Simulation summary

compound	symmetry	method	volume [Å³/atom]	experimental value
MgSiAsP	I2₁2₁2₁, no. 24	r²SCAN+rVV10	21.9	-
CuTh₆Ge₂	I4/mcm, no. 140	DFT (r2SCAN)	27.1	-
Fe₃Ge₂Sb	P6/mmm, no. 191	DFT-PBE	15.3	-
Mn2Ni3Ga3	P63/mcm	DFT (r2SCAN)	13.3	-
NiLa₂O₄	P4/nmm, no. 129	r²SCAN+U	14.2	NiLa2O4 (Cmce): volume = 13.39 Å³/atom (diffraction)
Ni₂TiMgSb₂	R3m, no. 160	DFT (r2SCAN)	17.6	-
TlPtAuS2	Pnma	r²SCAN+rVV10	22.8	-
Lu2MgPtO6	P21/c	DFT (r2SCAN)	11.2	-